Calculated properties

Compound, Symmetry, System, experimental value, Method, Remark, Largest spin moment on one atom [μB]
Cr4Hf9P, P6_3/mmc, -, -, DFT-PBE, -, 0.000
dinickel orthosilicate, Fd-3m, FM state, "Ni2SiO4 (Pnma): ordered moment 2.03 μB (for Ni, 2 K, neutron powder diffraction)", rSCAN, -, 1.657
Ag2F14MgV2, C2/m, -, -, PBE+U, -, 1.020
O8Ti3W, C222, -, -, PW91, -, 0.391
Cd2Co3Cu3N2, P-4m2, (001) in-plane biaxial strain of +1.6%, -, HSE03, -, 1.678
chromic sulfide, R-3, -, "ordered moment 1.72 μB (β, for Cr, 4.2 K, Cr I site)", AM05, -, 2.464
BaMn2O6Pb, P-6m2, -, -, DFT-r2SCAN, -, 2.839
MgMnSSe, R3m, -, -, DFT-HSE06, not the ground state, 4.442